DFT results

HSE run on KTP-type KSnO(PO₄), C on the O site, site 4a: 0.11 0.82 0.53 finished: transition level above valence band (+2/+1) = 2.02 eV, transition level below conduction band (+2/+1) = 3.17 eV, transition level above valence band (-1/-2) = 4.89 eV, transition level below conduction band (-1/-2) = 0.29 eV
r²SCAN run on zinc-blende ZnSe [F-43m], (110) surface, ending in ZnSe over ZnSe, from the bulk band edges finished: ionization energy = 5.92 eV; vs measured: ionisation energy 6.82 eV ((110) face)
r²SCAN run on SrZn2As2 [P-3m1], (0001) surface, ending in Zn over As finished: surface energy = 0.51 J/m²
r2SCAN+rVV10 run on ordered HgSe₀.₈S₀.₂ [R3m], neutral S vacancy, μ_S at the S-rich limit (remark: ends as Hg on S's site beside a vacancy of Hg) finished: formation energy = 1.24 eV
r2SCAN with HSE06 band edges run on AgZnAlF6 [P-31c], interstitial H, in the growth that favours it most finished: formation energy with Fermi level in mid gap = 1.91 eV
r²SCAN run on Sr2ScCrAsO3 [P4/nmm], (001) surface, ending in O over Sr finished: moment within spheres of topmost atoms (Cr) = 3.11 μB
DD-RSH-CAM run on fergusonite lanthanum niobate [C2/c], Nb self-interstitial finished: transition level above valence band (+5/+4) = 2.97 eV, transition level below conduction band (+5/+4) = 3.61 eV, transition level above valence band (+4/+3) = 3.56 eV, transition level below conduction band (+4/+3) = 3.02 eV, transition level above valence band (+3/+2) = 4.07 eV, transition level below conduction band (+3/+2) = 2.52 eV
r2SCAN with HSE06 band edges run on Ba₃Bi₂(PO₄)₄ [C2/c], Bi-on-Ba antisite, 4e Wyckoff site, (x, y, z) = (0, 0.05, 0.25) finished: unpaired electrons (charge +1) = 0.00, unpaired electrons (charge 0) = 1, unpaired electrons (charge -1) = 0.00
r²SCAN run on MgAl2O4 [P3m1], (11-20) surface, ending in half a plane of AlO2 over MgAlO2 finished: surface energy = 2.14 J/m²; vs measured: MgAl2O4 (spinel, Fd-3m): mean surface energy 1.8 J/m² (surface enthalpy, average over faces, derived indirectly, oxide melt solution calorimetry)
r²SCAN run on TbCo₃B₂(112̄0) surface [P6/mmm], top layer half a plane of Co, then TbCoB₂ finished: outer atoms move out from slab middle (Co) = -0.05 Å
r2SCAN+rVV10 with HSE06 band edges run on niobium trisulfide-I [P1̄], P on the S site, Wyckoff position 2i (0.04, 0.13, 0.84) finished: zero phonon line (hole capture at charge -1) = 0.93 eV, relaxation energy (hole capture at charge -1) = 0.20 eV, mean phonon energy (hole capture at charge -1) = 29 meV, lower bound on the Huang Rhys factor (hole capture at charge -1) = 7.0, classical barrier to nonradiative capture (hole capture at charge -1) = 0.65 eV, emission peak if radiative (hole capture at charge -1) = 0.73 eV
HSE run on GeTeSe (24.4% Se) [R3m], disordered solid solution finished: computed band gap with spin-orbit coupling = 0.70 eV, computed least direct gap = 0.91 eV, computed gap bowing = -0.19 eV